Relaxed structures from a DFT study of Be on Zn's site in ZnInGaO4 (R3m)

They can include metastable forms and reference structures, such as a clean host or a free molecule. Learned potentials proposed many of the starting structures, and made any amorphous part.

A periodic cell (BeGa9In9O36Zn8), relaxed in HSE06:
63
Lattice="-4.966 -8.6013 0 4.966 -8.6013 0 -1.6553 -4.7785 8.5883" pbc="T T T"
Zn -1.629 -14.39 0.012
Zn 1.622 -14.38 0.004
Zn 3.331 -11.418 0.005
Zn -1.722 -8.6 0.003
Zn 1.715 -8.598 0.012
Zn 1.62 -2.811 0.004
O -0.002 -15.549 0.501
O -1.661 -12.419 0.54
O 1.653 -12.424 0.548
O -0.008 -9.556 0.54
O -3.532 -9.429 0.505
O 3.531 -9.427 0.501
O -1.653 -6.687 0.554
O 1.645 -6.685 0.565
O -0.002 -3.828 0.554
O -1.627 -14.345 2.448
O 1.634 -14.344 2.447
O 3.308 -11.445 2.447
O 1.678 -8.621 2.448
Ga 0.004 -15.327 2.506
Ga -1.652 -12.422 2.506
Ga 1.659 -12.426 2.523
O 0.008 -11.473 2.534
O -3.314 -11.445 2.462
Ga 0 -9.56 2.506
Ga -3.346 -9.537 2.499
Ga 3.343 -9.542 2.505
O -1.677 -8.609 2.462
Ga -1.661 -6.685 2.522
Ga 1.657 -6.691 2.521
O -0.004 -5.731 2.519
Ga -0.007 -3.82 2.522
O -0.002 -17.202 2.695
O -1.687 -18.193 4.486
O -3.311 -15.291 4.462
O 0.015 -15.247 4.486
O -4.993 -12.426 4.489
O -1.671 -12.433 4.459
O 1.694 -12.447 4.492
O -3.282 -9.574 4.479
O 0 -9.539 4.459
O -1.668 -6.666 4.489
In -0.002 -17.201 5.48
In -1.653 -14.333 5.548
In 0.001 -11.469 5.522
In 1.654 -8.604 5.549
In 1.663 -14.326 5.623
In -3.315 -11.466 5.555
In 3.306 -11.479 5.623
In -1.659 -8.598 5.555
In -0.015 -5.725 5.581
O -1.654 -16.247 6.578
O -3.319 -13.382 6.604
O -0.008 -13.361 6.616
O -4.968 -10.5 6.607
O -1.646 -10.517 6.589
O 1.636 -10.514 6.617
O -3.322 -7.649 6.607
O -0.002 -7.636 6.604
O -1.655 -4.778 6.798
Zn -1.652 -16.25 8.55
Be -1.656 -4.778 8.522
Zn -1.656 -10.513 8.566

A periodic cell (BeGa9In9O36Zn8, charge +1, net moment 1 μB), relaxed in HSE06 with forces of up to 0.11 eV/Å left:
63
Lattice="-4.966 -8.6013 0 4.966 -8.6013 0 -1.6553 -4.7785 8.5883" pbc="T T T"
Zn -0.013 -11.476 0.014
Zn -1.738 -8.606 0.012
Zn 1.712 -8.596 0.049
Zn -3.271 -5.757 0.008
Zn -1.618 -2.848 0.046
O -0.008 -15.64 0.137
O -0.019 -9.551 0.543
O -3.533 -9.477 0.494
O 3.538 -9.465 0.484
O -1.683 -12.429 0.555
O 1.656 -12.436 0.56
O -1.641 -6.692 0.577
O 1.642 -6.672 0.577
O 0.017 -3.856 0.568
O -1.553 -14.38 2.389
O 1.568 -14.379 2.397
O 1.687 -8.622 2.431
O 0.002 -17.061 2.515
Ga -1.656 -12.423 2.511
Ga 1.656 -12.422 2.525
O 0.004 -11.476 2.519
O -3.315 -11.435 2.499
O 3.314 -11.435 2.455
Ga -0.004 -9.56 2.5
Ga -3.362 -9.519 2.499
Ga 3.363 -9.514 2.499
O -1.69 -8.616 2.471
Ga -1.664 -6.697 2.534
Ga 1.671 -6.695 2.524
Ga 0.003 -3.829 2.52
O -0.001 -5.747 2.561
Ga 0.004 -15.256 2.877
O 0.004 -9.543 4.443
O -1.625 -18.151 4.467
O -3.258 -15.282 4.46
O -1.665 -12.476 4.458
O 1.688 -12.479 4.482
O -4.997 -12.429 4.486
O -3.351 -9.537 4.472
O -1.71 -6.661 4.489
O 0.009 -15.253 4.69
In -3.316 -11.468 5.511
In -0.004 -11.473 5.5
In -1.665 -8.603 5.527
In 1.66 -8.602 5.52
In -0.004 -5.742 5.531
In -0.003 -17.225 5.643
In 3.307 -11.476 5.557
In -1.681 -14.315 5.684
In 1.683 -14.318 5.73
O -1.686 -16.265 6.635
O -3.352 -13.365 6.617
O -4.976 -10.54 6.626
O -1.66 -10.522 6.562
O 1.651 -10.517 6.579
O -0.001 -7.642 6.575
O -0.003 -13.328 6.66
O -3.291 -7.671 6.657
O -1.631 -4.805 6.787
Zn -1.66 -10.524 8.542
Be -1.646 -4.939 8.48
Zn 1.6 -10.519 8.553
Zn -0.037 -7.614 8.561

A periodic cell (BeGa9In9O36Zn8, charge +1, net moment 1 μB), relaxed in HSE06:
63
Lattice="-4.966 -8.6013 0 4.966 -8.6013 0 -1.6553 -4.7785 8.5883" pbc="T T T"
Zn 1.612 -14.385 0.008
Zn 3.332 -11.407 0.008
O -0.074 -15.535 0.453
O 1.663 -12.43 0.543
O 3.484 -9.372 0.452
O -1.638 -12.439 0.561
O -3.122 -9.666 0.581
O 0.021 -9.566 0.561
O -1.66 -6.694 0.561
O 1.63 -6.676 0.562
O 0.001 -3.818 0.56
O 1.615 -14.362 2.423
O 3.314 -11.42 2.422
O 0.076 -17.246 2.537
Ga -0.001 -15.355 2.508
O -1.622 -14.361 2.456
Ga -1.637 -12.441 2.535
Ga 1.659 -12.426 2.51
O -3.302 -11.462 2.513
O 0.009 -11.473 2.527
Ga 0.024 -9.564 2.535
Ga 3.365 -9.524 2.508
O -1.656 -8.612 2.513
O 1.694 -8.617 2.456
Ga -1.666 -6.685 2.535
Ga 1.652 -6.688 2.521
O -0.015 -5.725 2.516
Ga -0.01 -3.815 2.535
Ga -3.282 -9.573 2.673
O -1.642 -18.156 4.471
O -3.323 -15.284 4.459
O 0.005 -15.305 4.471
O -5.007 -12.425 4.5
O -1.669 -12.434 4.473
O 1.695 -12.447 4.468
O 0.002 -9.541 4.473
O -1.676 -6.655 4.499
O -3.294 -9.567 4.559
In -1.657 -14.343 5.519
In -0.001 -11.468 5.518
In 1.66 -8.595 5.519
In -0.008 -17.197 5.577
In 1.638 -14.331 5.578
In -3.318 -11.477 5.581
In 3.298 -11.456 5.578
In -1.651 -8.59 5.582
In -0.023 -5.721 5.566
O -1.675 -16.235 6.595
O -3.326 -13.388 6.593
O -0.019 -13.368 6.597
O -4.983 -10.516 6.624
O -1.645 -10.518 6.605
O 1.637 -10.502 6.597
O -3.316 -7.628 6.624
O 0 -7.627 6.593
O -1.73 -4.735 6.807
Be 2.866 -13.123 8.351
Zn -3.209 -13.323 8.546
Zn 0.002 -7.762 8.546
Zn -1.64 -16.256 8.564
Zn 0.001 -13.355 8.579
Zn -1.674 -10.502 8.576
Zn 1.634 -10.527 8.579

A periodic cell (BeGa9In9O36Zn8, charge +4), relaxed in HSE06 with forces of up to 0.32 eV/Å left:
63
Lattice="-4.966 -8.6013 0 4.966 -8.6013 0 -1.6553 -4.7785 8.5883" pbc="T T T"
Zn 1.607 -14.367 0.035
Zn 0.015 -11.479 0.002
Zn 3.313 -11.409 0.037
Zn -0.008 -5.729 0.013
O 1.648 -6.687 0.542
O -0.099 -15.457 0.591
O -1.617 -12.463 0.574
O 1.676 -12.438 0.558
O 0.05 -9.574 0.574
O 3.4 -9.392 0.594
O -1.67 -6.681 0.571
O -0.015 -3.814 0.571
Be -0.343 -17.009 0.739
O 0.136 -17.281 2.276
O -3.307 -11.36 2.381
O -1.746 -8.656 2.384
O -1.633 -14.328 2.5
O 1.639 -14.349 2.523
Ga -1.64 -12.414 2.547
Ga 1.669 -12.433 2.508
O 3.313 -11.448 2.525
Ga -0.003 -9.575 2.548
O 1.654 -8.623 2.506
Ga -1.664 -6.705 2.52
Ga 1.683 -6.707 2.471
Ga 0.009 -3.806 2.52
Ga -0.004 -15.264 2.583
O 0.029 -11.485 2.578
Ga 3.28 -9.567 2.58
O 0.008 -5.738 2.585
Ga -3.282 -9.573 2.876
O -3.208 -15.348 4.424
O -1.565 -18.06 4.458
O -0.038 -15.418 4.46
O 1.758 -12.484 4.531
O -4.968 -12.419 4.509
O -1.707 -12.414 4.488
O -0.036 -9.518 4.491
O -1.66 -6.687 4.511
O -3.339 -9.541 4.686
In 0.135 -5.81 5.282
In 1.548 -14.41 5.393
In 3.322 -11.338 5.388
In -1.646 -14.344 5.544
In -0.002 -11.469 5.52
In 1.667 -8.602 5.542
In -3.306 -11.497 5.677
In -1.629 -8.589 5.678
In -0.007 -17.198 5.764
O -1.679 -16.233 6.629
O -3.349 -13.442 6.62
O 0.027 -13.402 6.553
O -1.633 -10.524 6.641
O 1.69 -10.524 6.55
O 0.035 -7.576 6.622
O -5.041 -10.589 6.656
O -3.281 -7.543 6.658
O -1.341 -4.954 6.962
O -5.929 -13.756 8.105
Zn 0.023 -13.361 8.53
Zn -3.013 -13.245 8.508
Zn 1.648 -10.545 8.528
Zn 0.031 -7.967 8.51

A periodic cell (BeGa9In9O36Zn8, charge +4, net moment 2 μB), relaxed in HSE06 with forces of up to 0.29 eV/Å left:
63
Lattice="-4.966 -8.6013 0 4.966 -8.6013 0 -1.6553 -4.7785 8.5883" pbc="T T T"
Zn 1.599 -14.372 0.035
Zn 0.012 -11.476 0.001
Zn 3.315 -11.403 0.035
Zn -0.011 -5.729 0.009
O 1.646 -6.685 0.539
O -0.099 -15.469 0.602
O -1.618 -12.461 0.567
O 1.677 -12.437 0.554
O 0.05 -9.572 0.568
O 3.419 -9.384 0.6
O -1.667 -6.686 0.57
O -0.01 -3.817 0.571
Be -0.39 -16.976 0.823
O 0.121 -17.27 2.312
O -3.311 -11.356 2.389
O -1.752 -8.657 2.389
O -1.645 -14.308 2.497
O 1.637 -14.342 2.522
Ga -1.651 -12.404 2.546
Ga 1.665 -12.429 2.506
O 3.308 -11.448 2.522
Ga -0.014 -9.571 2.547
O 1.639 -8.624 2.495
Ga -1.673 -6.711 2.515
Ga 1.691 -6.71 2.466
Ga 0.01 -3.797 2.515
Ga -0.016 -15.238 2.584
O 0.026 -11.483 2.576
Ga 3.259 -9.569 2.583
O 0.01 -5.74 2.61
Ga -3.289 -9.569 2.88
O -3.181 -15.366 4.413
O -1.576 -18.054 4.457
O -0.052 -15.411 4.457
O 1.758 -12.483 4.537
O -4.978 -12.413 4.504
O -1.71 -12.406 4.492
O -0.042 -9.519 4.493
O -1.671 -6.684 4.503
O -3.342 -9.539 4.689
In 0.151 -5.822 5.188
In 1.534 -14.415 5.379
In 3.319 -11.325 5.38
In -1.649 -14.339 5.546
In -0.008 -11.465 5.524
In 1.661 -8.602 5.547
In -3.311 -11.493 5.676
In -1.634 -8.586 5.676
In -0.01 -17.195 5.766
O -1.683 -16.23 6.632
O -3.365 -13.444 6.598
O 0.029 -13.399 6.557
O -1.638 -10.521 6.645
O 1.686 -10.527 6.555
O 0.028 -7.564 6.599
O -5.045 -10.585 6.655
O -3.287 -7.54 6.655
O -1.265 -5.005 7.034
O -5.804 -13.841 8.12
Zn 0.036 -13.367 8.538
Zn -2.985 -13.234 8.478
Zn 1.661 -10.55 8.536
Zn 0.035 -8.002 8.478

A periodic cell (BeGa9In9O36Zn8, charge +3, net moment 1 μB), relaxed in DD-RSH-CAM with forces of up to 0.26 eV/Å left:
63
Lattice="-4.966 -8.6013 0 4.966 -8.6013 0 -1.6553 -4.7785 8.5883" pbc="T T T"
Zn 1.593 -14.384 0.043
Zn 3.322 -11.391 0.043
Zn -0.018 -5.724 0.028
Be -0.292 -17.034 0.647
O -0.113 -15.449 0.617
O -1.623 -12.462 0.584
O 1.674 -12.436 0.564
O 0.049 -9.567 0.584
O 3.392 -9.381 0.617
O -1.67 -6.686 0.587
O 1.641 -6.682 0.564
O -0.011 -3.813 0.587
O 0.139 -17.282 2.276
O -3.305 -11.363 2.401
O -1.743 -8.658 2.402
O -1.657 -14.32 2.537
O 1.635 -14.345 2.509
Ga -1.642 -12.413 2.548
Ga 1.67 -12.432 2.512
O 3.309 -11.446 2.509
Ga -0.002 -9.573 2.548
O 1.642 -8.607 2.536
Ga -1.67 -6.701 2.536
Ga 1.661 -6.693 2.503
Ga 0.002 -3.804 2.536
Ga -0.018 -15.269 2.555
O 0.031 -11.486 2.566
Ga 3.283 -9.552 2.555
O -0.01 -5.728 2.556
Ga -3.289 -9.569 2.864
O -1.573 -18.085 4.445
O -0.023 -15.399 4.445
O -3.259 -15.321 4.452
O 1.76 -12.484 4.536
O -4.969 -12.42 4.51
O -1.69 -12.4 4.486
O -0.038 -9.538 4.487
O -1.661 -6.688 4.511
O -3.334 -9.543 4.67
In 1.566 -14.41 5.425
In 3.331 -11.353 5.425
In 0.105 -5.794 5.393
In -1.647 -14.348 5.509
In -0.003 -11.466 5.526
In 1.67 -8.601 5.51
In -0.014 -17.194 5.73
In -3.303 -11.488 5.658
In -1.633 -8.596 5.658
O 0.021 -13.4 6.544
O 1.684 -10.519 6.544
O -1.678 -16.233 6.61
O -3.293 -13.413 6.6
O -5.021 -10.561 6.643
O -1.637 -10.522 6.642
O -3.296 -7.573 6.644
O 0.039 -7.642 6.601
O -1.336 -4.963 6.925
O -5.86 -13.815 8.099
Zn 0.039 -13.356 8.547
Zn -3.02 -13.24 8.502
Zn 1.654 -10.558 8.546
Zn 0.023 -7.967 8.503
Zn -1.638 -16.257 8.584

A periodic cell (BeGa9In9O36Zn8, charge +2), relaxed in DD-RSH-CAM with forces of up to 0.13 eV/Å left:
63
Lattice="-4.966 -8.6013 0 4.966 -8.6013 0 -1.6553 -4.7785 8.5883" pbc="T T T"
Zn -0.019 -5.724 0.024
Zn 1.582 -14.391 0.061
Zn 3.323 -11.377 0.061
Be -0.234 -17.067 0.538
O -0.126 -15.433 0.615
O -1.657 -12.428 0.575
O 1.658 -12.426 0.564
O 0.001 -9.554 0.575
O 3.371 -9.377 0.615
O -1.671 -6.685 0.588
O 1.633 -6.677 0.58
O -0.012 -3.813 0.588
O 0.135 -17.28 2.277
O -3.308 -11.35 2.386
O -1.756 -8.662 2.387
O -1.657 -14.318 2.546
O 1.636 -14.342 2.485
Ga -1.643 -12.408 2.53
Ga 1.674 -12.434 2.521
O 3.307 -11.448 2.484
Ga -0.008 -9.575 2.53
O 1.64 -8.608 2.545
Ga -1.672 -6.697 2.539
Ga 1.651 -6.687 2.52
O -0.015 -5.725 2.543
Ga -0.001 -3.804 2.539
Ga -0.012 -15.28 2.554
O 0.033 -11.487 2.559
Ga 3.296 -9.552 2.553
Ga -3.301 -9.562 2.858
O -1.568 -18.13 4.459
O 0.019 -15.381 4.46
O -3.278 -15.31 4.464
O 1.772 -12.49 4.542
O -4.94 -12.407 4.491
O -1.678 -12.393 4.47
O -0.037 -9.552 4.47
O -1.657 -6.72 4.492
O -3.322 -9.551 4.664
In 1.647 -14.396 5.543
In -1.628 -14.349 5.497
In 0.019 -11.479 5.52
In 3.361 -11.43 5.543
In 1.682 -8.618 5.497
In 0.079 -5.779 5.479
In -0.006 -17.2 5.716
In -3.293 -11.495 5.655
In -1.623 -8.602 5.655
O -1.669 -16.237 6.598
O -3.256 -13.414 6.587
O 0.024 -13.399 6.558
O -1.622 -10.531 6.632
O 1.685 -10.523 6.558
O 0.058 -7.674 6.587
O -4.985 -10.545 6.661
O -3.292 -7.612 6.66
O -1.397 -4.925 6.8
O -5.797 -13.852 8.098
Zn -3.171 -13.271 8.512
Zn -0.024 -7.825 8.512
Zn -1.65 -16.25 8.577
Zn 0.012 -13.35 8.562
Zn 1.635 -10.539 8.562

A periodic cell (BeGa9In9O36Zn8), relaxed in DD-RSH-CAM with forces of up to 0.18 eV/Å left:
63
Lattice="-4.966 -8.6013 0 4.966 -8.6013 0 -1.6553 -4.7785 8.5883" pbc="T T T"
Zn 1.627 -14.38 0.007
Zn 3.334 -11.423 0.006
Zn -1.72 -8.595 0.004
Zn 1.713 -8.593 0.014
Zn 3.332 -5.789 0.015
Zn 1.618 -2.815 0.004
O -0.002 -15.547 0.512
O -3.53 -9.43 0.516
O 3.53 -9.428 0.51
O -1.66 -12.418 0.552
O 1.653 -12.423 0.559
O -0.009 -9.557 0.551
O -1.65 -6.686 0.565
O 1.644 -6.684 0.577
O -0.002 -3.83 0.564
O -1.626 -14.345 2.447
O 1.633 -14.344 2.447
O 3.307 -11.445 2.446
O 1.678 -8.621 2.447
Ga 0.003 -15.328 2.509
Ga -1.653 -12.422 2.51
Ga 1.659 -12.426 2.526
O 0.007 -11.473 2.538
O -3.314 -11.444 2.461
Ga 0 -9.56 2.51
Ga -3.348 -9.536 2.503
Ga 3.344 -9.541 2.508
O -1.678 -8.61 2.461
Ga -1.661 -6.685 2.523
Ga 1.658 -6.691 2.522
O -0.004 -5.732 2.52
Ga -0.007 -3.82 2.523
O -0.002 -17.201 2.703
O -1.687 -18.193 4.481
O -3.311 -15.291 4.46
O 0.015 -15.249 4.482
O -4.994 -12.427 4.487
O -1.67 -12.433 4.46
O 1.694 -12.445 4.492
O -3.285 -9.571 4.478
O 0.001 -9.54 4.459
O -1.668 -6.666 4.488
In -0.009 -17.201 5.478
In -1.65 -14.338 5.545
In 0.002 -11.468 5.526
In 1.66 -8.605 5.545
In 1.658 -14.328 5.618
In -3.317 -11.463 5.552
In 3.308 -11.472 5.618
In -1.66 -8.6 5.552
In -0.014 -5.725 5.576
O -1.656 -16.245 6.569
O -3.317 -13.382 6.589
O -0.008 -13.363 6.605
O -4.968 -10.502 6.596
O -1.648 -10.517 6.577
O 1.638 -10.514 6.605
O -3.321 -7.649 6.593
O -0.001 -7.637 6.589
O -1.657 -4.776 6.788
Be -1.656 -4.778 8.528
Zn -1.651 -16.25 8.554
Zn -1.655 -10.514 8.568

A periodic cell (BeGa9In9O36Zn8, charge +1, net moment 1 μB), relaxed in DD-RSH-CAM with forces of up to 0.13 eV/Å left:
63
Lattice="-4.966 -8.6013 0 4.966 -8.6013 0 -1.6553 -4.7785 8.5883" pbc="T T T"
Zn -0.012 -11.472 0.014
Zn -1.736 -8.603 0.015
Zn -3.249 -5.74 0.004
Zn -1.614 -2.845 0.049
O -0.006 -15.639 0.119
Zn 1.712 -8.593 0.05
O -3.538 -9.474 0.501
O 3.542 -9.463 0.494
O -1.683 -12.423 0.565
O 1.658 -12.43 0.571
O -0.018 -9.55 0.554
O -1.642 -6.691 0.588
O 1.642 -6.672 0.589
O 0.014 -3.855 0.581
O -1.551 -14.381 2.397
O 1.566 -14.381 2.401
O 1.689 -8.622 2.43
O 0.002 -17.064 2.531
Ga -1.655 -12.419 2.515
Ga 1.654 -12.419 2.527
O 0.003 -11.475 2.513
O -3.317 -11.434 2.498
O 3.316 -11.434 2.457
Ga -0.004 -9.561 2.504
Ga -3.363 -9.518 2.504
Ga 3.364 -9.513 2.506
O -1.691 -8.617 2.467
Ga -1.663 -6.701 2.538
Ga 1.669 -6.697 2.53
Ga 0.003 -3.829 2.528
O -0.002 -5.746 2.558
Ga 0.004 -15.26 2.888
O 0.004 -9.545 4.442
O -1.627 -18.154 4.471
O -3.262 -15.285 4.46
O -1.663 -12.473 4.456
O 1.688 -12.477 4.48
O -4.997 -12.429 4.49
O -3.349 -9.539 4.475
O -1.707 -6.667 4.486
O 0.009 -15.255 4.692
In -3.312 -11.469 5.506
In -0.004 -11.474 5.497
In -1.664 -8.607 5.522
In 1.658 -8.602 5.516
In -0.006 -5.746 5.532
In -0.002 -17.227 5.637
In 3.304 -11.479 5.558
In -1.682 -14.314 5.673
In 1.685 -14.319 5.723
O -1.685 -16.264 6.622
O -3.349 -13.367 6.606
O -0.004 -13.331 6.648
O -4.973 -10.54 6.613
O -1.659 -10.523 6.558
O 1.647 -10.516 6.57
O -3.291 -7.673 6.647
O -0.003 -7.647 6.568
O -1.634 -4.821 6.767
Be -1.648 -4.949 8.469
Zn -1.659 -10.523 8.551
Zn 1.579 -10.504 8.552
Zn -0.042 -7.613 8.567

A periodic cell (BeGa9In9O36Zn8, charge +1, net moment 1 μB), relaxed in DD-RSH-CAM with forces of up to 0.13 eV/Å left:
63
Lattice="-4.966 -8.6013 0 4.966 -8.6013 0 -1.6553 -4.7785 8.5883" pbc="T T T"
Zn 1.613 -14.387 0.012
Zn 3.333 -11.407 0.012
O -0.081 -15.537 0.46
O 3.482 -9.365 0.46
O -1.635 -12.445 0.571
O 1.662 -12.429 0.55
O -3.089 -9.685 0.593
O 0.028 -9.565 0.57
O -1.659 -6.692 0.572
O 1.626 -6.673 0.572
O 0 -3.819 0.572
O 1.612 -14.363 2.423
O 3.314 -11.417 2.423
O 0.081 -17.249 2.544
Ga -0.002 -15.358 2.512
O -1.622 -14.362 2.459
Ga -1.637 -12.44 2.535
Ga 1.658 -12.425 2.51
O -3.302 -11.46 2.516
O 0.01 -11.474 2.527
Ga 0.023 -9.565 2.535
Ga 3.368 -9.522 2.512
O -1.658 -8.613 2.515
O 1.695 -8.617 2.459
Ga -1.668 -6.685 2.539
Ga 1.654 -6.689 2.524
O -0.015 -5.725 2.519
Ga -0.01 -3.814 2.539
Ga -3.281 -9.574 2.685
O -1.64 -18.156 4.473
O -3.324 -15.283 4.459
O 0.006 -15.306 4.473
O -5.009 -12.426 4.5
O -1.67 -12.433 4.471
O 1.695 -12.447 4.465
O 0.001 -9.54 4.471
O -1.675 -6.652 4.5
O -3.294 -9.566 4.561
In -1.656 -14.343 5.511
In -0.001 -11.467 5.511
In 1.661 -8.596 5.511
In -0.009 -17.197 5.577
In 1.637 -14.329 5.575
In -3.32 -11.475 5.576
In 3.296 -11.456 5.575
In -1.653 -8.589 5.577
In -0.023 -5.721 5.562
O -1.676 -16.234 6.583
O -3.322 -13.384 6.58
O -0.023 -13.365 6.585
O -4.985 -10.516 6.614
O -1.645 -10.518 6.596
O 1.632 -10.499 6.585
O -3.317 -7.626 6.614
O -0.001 -7.632 6.58
O -1.743 -4.727 6.796
Be 2.851 -13.114 8.346
Zn -3.185 -13.311 8.539
Zn 0.003 -7.789 8.539
Zn -1.643 -16.254 8.566
Zn 0.002 -13.352 8.583
Zn -1.677 -10.501 8.582
Zn 1.631 -10.529 8.583

A periodic cell (BeGa9In9O36Zn8, charge +4), relaxed in DD-RSH-CAM with forces of up to 0.26 eV/Å left:
63
Lattice="-4.966 -8.6013 0 4.966 -8.6013 0 -1.6553 -4.7785 8.5883" pbc="T T T"
Zn 1.61 -14.373 0.029
Zn 0.013 -11.476 0.011
Zn 3.32 -11.412 0.031
Zn -0.009 -5.73 0.011
O -0.097 -15.474 0.619
O -1.624 -12.463 0.575
O 1.678 -12.438 0.562
O 0.048 -9.565 0.576
O 3.423 -9.383 0.619
O -1.663 -6.689 0.581
O 1.644 -6.683 0.552
O -0.006 -3.82 0.582
Be -0.365 -16.992 0.838
O 0.133 -17.278 2.305
O -3.312 -11.361 2.42
O -1.748 -8.653 2.422
O -1.647 -14.31 2.498
O 1.637 -14.341 2.521
Ga -1.648 -12.407 2.545
Ga 1.664 -12.429 2.505
O 3.306 -11.449 2.523
Ga -0.011 -9.571 2.547
O 1.638 -8.622 2.499
Ga -1.674 -6.708 2.517
Ga 1.687 -6.708 2.47
Ga 0.006 -3.798 2.518
Ga -0.017 -15.231 2.578
O 0.024 -11.481 2.551
Ga 3.251 -9.572 2.578
O 0.007 -5.738 2.613
Ga -3.288 -9.57 2.886
O -1.58 -18.053 4.448
O -3.19 -15.359 4.414
O -0.053 -15.409 4.446
O 1.754 -12.481 4.535
O -4.989 -12.416 4.511
O -1.698 -12.408 4.485
O -0.034 -9.529 4.489
O -1.675 -6.672 4.511
O -3.349 -9.536 4.686
In 0.147 -5.819 5.194
In 1.522 -14.413 5.37
In 3.312 -11.319 5.367
In -1.651 -14.34 5.536
In -0.01 -11.467 5.527
In 1.661 -8.597 5.537
In -3.306 -11.491 5.653
In -1.635 -8.591 5.653
In -0.013 -17.191 5.751
O 0.025 -13.403 6.548
O 1.687 -10.521 6.543
O -1.679 -16.232 6.619
O -3.356 -13.433 6.58
O -5.045 -10.583 6.637
O -1.643 -10.517 6.635
O 0.022 -7.579 6.583
O -3.287 -7.541 6.64
O -1.266 -5.003 7.076
O -5.821 -13.825 8.149
Zn 0.045 -13.369 8.548
Zn -2.976 -13.228 8.466
Zn 1.666 -10.558 8.544
Zn 0.035 -8.011 8.468

A periodic cell (BeGa9In9O36Zn8, charge +4, net moment 2 μB), relaxed in DD-RSH-CAM with forces of up to 0.28 eV/Å left:
63
Lattice="-4.966 -8.6013 0 4.966 -8.6013 0 -1.6553 -4.7785 8.5883" pbc="T T T"
Zn 1.609 -14.37 0.033
Zn 0.009 -11.474 0.003
Zn 3.318 -11.41 0.033
Zn -0.012 -5.728 0.013
O 1.644 -6.684 0.549
O -0.101 -15.47 0.622
O -1.624 -12.463 0.574
O 1.677 -12.436 0.559
O 0.049 -9.566 0.575
O 3.417 -9.38 0.622
O -1.662 -6.689 0.578
O -0.004 -3.817 0.579
Be -0.4 -16.971 0.852
O 0.115 -17.268 2.327
O -3.313 -11.358 2.415
O -1.752 -8.653 2.416
O -1.649 -14.307 2.501
O 1.637 -14.34 2.519
Ga -1.651 -12.404 2.546
Ga 1.661 -12.427 2.505
O 3.306 -11.45 2.519
Ga -0.014 -9.57 2.546
O 1.635 -8.62 2.5
Ga -1.674 -6.709 2.517
Ga 1.69 -6.71 2.468
Ga 0.007 -3.796 2.517
Ga -0.018 -15.23 2.583
O 0.023 -11.481 2.56
Ga 3.25 -9.572 2.583
O 0.008 -5.738 2.609
Ga -3.292 -9.567 2.884
O -3.184 -15.364 4.41
O -1.584 -18.059 4.451
O -0.051 -15.403 4.451
O 1.754 -12.48 4.534
O -4.989 -12.417 4.505
O -1.701 -12.406 4.488
O -0.038 -9.526 4.489
O -1.673 -6.673 4.505
O -3.346 -9.537 4.686
In 0.151 -5.821 5.178
In 1.526 -14.412 5.369
In 3.313 -11.319 5.37
In -1.649 -14.34 5.534
In -0.008 -11.465 5.525
In 1.664 -8.602 5.535
In -3.309 -11.489 5.655
In -1.636 -8.591 5.655
In -0.015 -17.193 5.751
O 0.024 -13.4 6.548
O 1.685 -10.522 6.546
O -1.681 -16.231 6.618
O -3.357 -13.434 6.574
O -5.043 -10.581 6.637
O -1.64 -10.519 6.639
O 0.025 -7.578 6.574
O -3.29 -7.543 6.638
O -1.238 -5.024 7.098
O -5.765 -13.865 8.155
Zn 0.041 -13.366 8.545
Zn -2.966 -13.222 8.459
Zn 1.663 -10.555 8.545
Zn 0.036 -8.022 8.46

A periodic cell (BeGa9In9O36Zn8, charge +3, atomic moments summing to 0.8 μB), relaxed in r2SCAN with forces of up to 0.35 eV/Å left:
63
Lattice="-4.966 -8.6013 0 4.966 -8.6013 0 -1.6553 -4.7785 8.5883" pbc="T T T"
Zn 0.018 -11.48 0.003
Zn -0.025 -5.722 0.028
Zn 1.568 -14.389 0.058
Zn 3.314 -11.366 0.058
O 1.68 -12.438 0.546
Be -0.285 -17.038 0.617
O -0.115 -15.438 0.587
O -1.613 -12.459 0.572
O 0.048 -9.578 0.572
O 3.381 -9.383 0.586
O -1.682 -6.688 0.564
O 1.634 -6.68 0.553
O -0.016 -3.804 0.564
O 0.141 -17.283 2.249
O -3.3 -11.357 2.359
O -1.746 -8.664 2.36
O -1.652 -14.319 2.532
O 1.63 -14.346 2.505
Ga -1.642 -12.411 2.541
Ga 1.675 -12.434 2.51
O 3.309 -11.439 2.505
Ga -0.004 -9.574 2.541
O 1.643 -8.612 2.531
Ga -1.677 -6.707 2.52
Ga 1.663 -6.694 2.496
Ga 0.005 -3.795 2.52
Ga -0.018 -15.277 2.56
O 0.033 -11.486 2.573
Ga 3.29 -9.546 2.56
O -0.012 -5.726 2.559
Ga -3.292 -9.567 2.861
O -3.245 -15.33 4.439
O -1.56 -18.08 4.456
O -0.019 -15.413 4.456
O 1.767 -12.487 4.527
O -4.954 -12.405 4.492
O -1.704 -12.394 4.482
O -0.05 -9.529 4.482
O -1.665 -6.709 4.493
O -3.335 -9.543 4.677
In 0.101 -5.792 5.376
In 1.583 -14.404 5.454
In -1.639 -14.343 5.52
In 0.006 -11.471 5.524
In 3.335 -11.37 5.453
In 1.67 -8.611 5.521
In -3.306 -11.492 5.688
In -1.631 -8.592 5.688
In -0.008 -17.197 5.763
O -1.684 -16.228 6.633
O -3.306 -13.434 6.62
O 0.027 -13.398 6.568
O 1.685 -10.527 6.568
O 0.05 -7.62 6.622
O -5.025 -10.573 6.678
O -1.625 -10.529 6.66
O -3.287 -7.563 6.679
O -1.34 -4.959 6.892
O -5.828 -13.833 8.108
Zn 0.019 -13.356 8.545
Zn -3.055 -13.267 8.515
Zn 1.643 -10.544 8.545
Zn 0.03 -7.926 8.516
